Simulation summary

Ga2Se3 in I41md, neutral V_Se (3-fold site), 40-atom host supercell by GLLB-SC -> calculated largest E_g near the Fermi energy 2.611 eV, calculated HOMO-LUMO energy gap ΔE_HL 2.611 eV [lab value: undoped Ga2Se3 (phase not stated): band gap = 2.0 eV]
Cd5CuZnSTe6 in P1, closely spaced dopants by HSE06 -> calculated largest E_g near the Fermi energy 1.296 eV, calculated HOMO-LUMO energy gap ΔE_HL 0.000 eV
SrH4O2I2 in C2/m by r2SCAN -> calculated largest E_g near the Fermi energy 4.796 eV, calculated HOMO-LUMO energy gap ΔE_HL 4.796 eV
α-Zn3P2 in P42/nmc, Te substituting for Zn (site 2 of 3), 1 in 24 by r²SCANh -> calculated largest E_g near the Fermi energy 0.949 eV, calculated HOMO-LUMO energy gap ΔE_HL 0.949 eV [lab value: undoped Zn3P2 (P42/nmc): band gap = 1.5 eV]
Sc2O2ClBr, Se_Br in a sheet, 1-in-4 replacement by HSE06 -> calculated largest E_g near the Fermi energy 2.255 eV, calculated HOMO-LUMO energy gap ΔE_HL 1.471 eV, total spin moment per cell 1 Bohr magnetons, maximum site-projected spin moment 0.662 Bohr magnetons
GeBi4Te7 in P-3m1, Ca substituting for Bi (site 2 of 2), 1 in 12 by r²SCAN+rVV10 -> calculated largest E_g near the Fermi energy 0.766 eV, calculated HOMO-LUMO energy gap ΔE_HL 0.000 eV [lab value: undoped GeBi4Te7 (layered, alternating Bi2Te3 quintuple and GeBi2Te4 septuple layers, PbBi4Te7 type, P-3m1): band gap = 0.17 eV (single crystal, 23 K, ARPES)]
ordered W0.8Mo0.2S2 in R3m, neutral V_S (site 8 of 10), 45-atom host supercell by r²SCAN0 -> calculated largest E_g near the Fermi energy 1.701 eV, calculated HOMO-LUMO energy gap ΔE_HL 1.701 eV
Al2BAs3 in Imm2, neutral As vacancy (next to 1 B), 30-atom cell by HSE06 -> calculated largest E_g near the Fermi energy 1.095 eV, calculated HOMO-LUMO energy gap ΔE_HL 0.000 eV
thortveitite-type Sc2Si2O7, H_O (site 3 of 3), 1-in-21 replacement by HSE06 -> calculated largest E_g near the Fermi energy 5.524 eV, calculated HOMO-LUMO energy gap ΔE_HL 0.944 eV, total spin moment per cell 1 Bohr magnetons, maximum site-projected spin moment 0.443 Bohr magnetons
TiSn3S8 in P3m1, As_S (site 6 of 8), 1-in-24 replacement by DD-r²SCANH (remark: doubtful: the k-mesh, or the interpolation on it, may be too coarse) -> calculated largest E_g near the Fermi energy 0.780 eV, total spin moment per cell 0.000 Bohr magnetons, maximum site-projected spin moment 0.000 Bohr magnetons
Sr3SiO5 in P4/ncc, Bi_Sr (6-fold site), 1-in-12 replacement by HSE06 -> calculated largest E_g near the Fermi energy 2.342 eV, calculated HOMO-LUMO energy gap ΔE_HL 1.751 eV, total spin moment per cell 1 Bohr magnetons, maximum site-projected spin moment 0.215 Bohr magnetons
ordered Hf0.25Zr0.75S2, Te_S (next to 3 Zr) in a sheet, 1-in-24 replacement by HSE06 -> calculated largest E_g near the Fermi energy 1.726 eV, calculated HOMO-LUMO energy gap ΔE_HL 1.726 eV